DFT-LDA gives a (110) slab of zinc-blende Sn<sub>0.5</sub>Ge<sub>0.5</sub> (d<sub>slab</sub> = 8.8 Å, hydrogen termination) (remark: doubtful: it includes the strain energy of another functional's geometry) a surface energy relative to the bulk and H2 molecules of 0.288 J/m².

r²SCAN gives neutral interstitial F in trigonal MgCdZn<sub>2</sub>S<sub>4</sub> (No. 156) (referenced to the elemental phases, 32 atoms per supercell, biaxial ε<sub>∥</sub> = +1.5% in (0001)) (remark: doubtful: it includes the strain energy of another functional's geometry) a formation energy of -1.9 eV.

r²SCAN predicts that a (10-10) slab of hexagonal Ga<sub>3</sub>PAs<sub>2</sub> (No. 186) (10.2 Å thick film) has an ionization potential of 5.2 eV.

GGA-PBE predicts that Sn3Ge2C3 (Cmm2) has a calculated band gap of 0.0 eV.

GGA-PBEsol predicts that the (11-20) surface of HfZrSe4 (R-3m) (5.0 Å film) has a surface energy of 0.0 J/m².

r²SCAN+D3(BJ) gives tetragonal Na<sub>2</sub>Li<sub>2</sub>Ba<sub>3</sub>SrH<sub>12</sub> (No. 115) (remark: doubtful: it includes the strain energy of another functional's geometry) a formation energy of -0.6 eV per atom.

r²SCAN+rVV10 gives a (100) slab of orthorhombic Pb<sub>2</sub>SnSe<sub>3</sub> (No. 71) (4.3 Å thick film) an ionization potential of 4.9 eV.

GGA-PBE predicts that a (11-20) slab of rhombohedral HfZrNi<sub>2</sub>Sn<sub>2</sub> (No. 160) (4.3 Å thick film) has a surface energy of 1.7 J/m².

PBEsol+D3(BJ) predicts that an isolated sheet of rhombohedral BiSbSeTe<sub>2</sub> (No. 160) (3L) has a mean electron effective mass of 0.08 electron masses.

When LiSiTaO5 (P21/c) is measured, the volume is 11.91 Å³/atom (diffraction). GGA-PBEsol predicts that monoclinic LiSiTaO<sub>5</sub> (No. 15) has a volume of 12 Å³ per atom.

SCAN predicts that vanadium on the W site in a sheet of WS<sub>2</sub> (tungsten disulfide) (biaxial strain ε<sub>∥</sub> = +0.5%, V doping level 25%) has a work function of 6.0 eV.

GGA-PBE gives orthorhombic Pb<sub>3</sub>Si<sub>5</sub> (No. 25) a density of states within about 0.4 eV of the Fermi level of 0.252 states/eV per atom.

r²SCAN gives a (100) slab of orthorhombic ordered W<sub>0.5</sub>Mo<sub>0.5</sub> (No. 65) (11.1 Å thick film) a calculated band gap of 0.0 eV.

HSE06@PBE gives an isolated sheet of orthorhombic MgAu<sub>2</sub>SiS<sub>4</sub> (No. 31) (1L) (remark: doubtful: the step to a band edge, which was taken from another method's bands, may not hold here) an ionization potential of 5.8 eV.

PBE+D3(BJ) predicts that a zinc dopant on an aluminum site (site 3 of 3) in InGaAl3As5 (#160) (1 in every 12 substituted) (remark: doubtful: it includes the strain energy of another functional's geometry) has a substitution energy of 1.0 eV.

In experiments on NbSe2 (P-6m2), the volume is 21.56 Å³/atom (diffraction). PBE+D3(BJ) gives rhombohedral NbSe<sub>2</sub> (niobium diselenide) (No. 166) a volume of 21 Å³ per atom.